the yttrium rhodium telluride YRhTe (F4̄3m, cubic) was studied in r2SCAN, where its net magnetic moment μ equals 0.00 μB per atom.

Within r2SCAN+rVV10, bismuth arsenide (Fm3̄m, cubic) is found to have a B_0 of 72 GPa.

Within r2SCAN+rVV10, the potassium barium bismuth oxide K₃Ba₂Bi₅O₁₅ (R3̄m, rhombohedral) is found to have a ρ_calc of 7.32 g/cm^3, an E_compound − E_competing phases of -5 meV atom⁻¹, a cohesive energy per atom of 4.16 eV/atom and an electronic DOS g(E_F) of 0.06 per eV per atom.

Within r2SCAN, LiBa₂Sr₂CeCd₄As₇ (R3m, rhombohedral) is found to have a shear modulus of 31 GPa and a Young modulus of 77 GPa.

Ba2Pt3O8 (R-3m) was studied in HSE06, where its calculated E_g (direct) equals 2.22 eV, its calculated fundamental gap including spin–orbit effects equals 2.15 eV, its ρ_calc equals 8.21 g/cm^3 and its E_compound − E_competing phases equals 39 meV atom⁻¹.

Within r2SCAN, the calcium nitride CaN₄ (Pnma, orthorhombic) is found to have an E_form of -0.30 eV/atom.

Within r2SCANh, Mo4SiO8 (F-43m) is found to have a high-frequency dielectric constant ε_∞ of 6.06, a frequency of the lowest Γ-point optical mode of 149 1/cm and a max. Gamma-point phonon frequency (incl. LO/TO splitting) of 836 1/cm.

Zn3As2 (I41/acd) was studied in r2SCAN+rVV10, where its net magnetic moment μ equals 0.00 μB per atom.

Within r2SCAN+rVV10, the bismuth telluride BiTe₂ (C2/m, monoclinic) is found to have a mean atomic volume of 35.1 Å3/atom.

Sc₂Nb₄C₃N₃ (P3̄m1, trigonal) was studied in r2SCAN, where its ρ_calc equals 6.68 g/cm^3, its E_compound − E_competing phases equals 36 meV atom⁻¹, its cohesive energy per atom equals 7.19 eV/atom and its electronic DOS g(E_F) equals 0.29 per eV per atom.

Within HSE06+D3, AgAlP₂S₆ (Pbca, orthorhombic) is found to have a mean atomic volume of 21.6 Å3/atom.

Within isotropic Eliashberg theory in r2SCAN, the technetium germanide TcGe (P2₁3, cubic) (spin-orbit: if heavy) is found to have a superconducting critical temperature T_c from the isotropic Eliashberg equations of 2.3 K.

Li₆TeS₂ (P3̄m1, trigonal) was studied in QSGW, where its QSGW direct band gap equals 5.17 eV.

the lithium beryllium nitride LiBeN (P4/nmm, tetragonal) was studied in vdW-DF3-opt2, where its mean atomic volume equals 7.1 Å3/atom. In the lab, LiBeN (P21/c) shows a volume of 8.58 Å³/atom (diffraction).

Within r2SCAN, Co₃PtGa₅ intermetallic (R3m, rhombohedral) is found to have a shear modulus of 69 GPa and a Young modulus of 180 GPa.

Within PBEsol, B27 hafnium monoboride is found to have a resistivity of a square wire of width 8 nm at 300 K, including spin-orbit coupling of 17.2 μΩ-cm.